{"formula": "ReSTe", "sg": "F-43m", "case": "uniaxial [110] strain of -3%", "xc": "hybrid DFT (HSE06)", "calculated minimum direct band gap [eV]": 0.849}
{"formula": "BiNaRb2", "sg": "P6_3/mmc", "xc": "B3LYP", "calculated minimum direct band gap [eV]": 0.776}
{"formula": "Ag6Ge2O7", "sg": "P2_1", "case": "+2% strain along [001], no Poisson relaxation", "xc": "HISS", "calculated minimum direct band gap [eV]": 2.162}
{"formula": "Al2LaO6Y", "sg": "Imm2", "case": "uniaxial [100] strain of +1.6%", "xc": "DFT-PBEsol", "calculated minimum direct band gap [eV]": 4.081}
{"formula": "HgZn4SeTe4", "sg": "Cm", "xc": "vdW-DF-cx", "calculated minimum direct band gap [eV]": 0.559}
{"formula": "C7H6N4Se", "sg": "P-1", "xc": "PBE0", "calculated minimum direct band gap [eV]": 3.306}
{"formula": "orthorhombic tridymite (O2Si)", "sg": "C222_1", "xc": "hybrid DFT (HSE06)", "calculated minimum direct band gap [eV]": 7.406, "experiment": "O2Si (P42/mnm): optical gap 8.75 eV (single crystal, 290 K, optical absorption threshold)"}
{"formula": "B2Ba2MgO6", "sg": "R-3m", "xc": "DD-r2SCANH", "calculated minimum direct band gap [eV]": 8.138}
{"formula": "HgGaBr4", "sg": "P-1", "case": "+1.5% biaxial strain in the (001) plane", "xc": "HSE06+D3", "calculated minimum direct band gap [eV]": 3.555, "energy relative to the unstrained structure [meV atom⁻¹]": 0.183, "average in-plane stress (tensile positive) [GPa]": 0.191}
{"formula": "C8H18N2O4", "sg": "C2/m", "xc": "sX-LDA", "calculated minimum direct band gap [eV]": 6.825}
{"formula": "Pb2SSe", "sg": "R3m", "xc": "HISS+SOC", "calculated minimum direct band gap [eV]": 0.988, "experiment": "PbS0.5Se0.5 (alloy, Fm-3m): band gap 0.33 eV (300 K)"}
{"formula": "C15H10O2", "sg": "P-1", "case": "external pressure of 4.5 GPa", "xc": "r2SCAN0", "calculated minimum direct band gap [eV]": 2.856}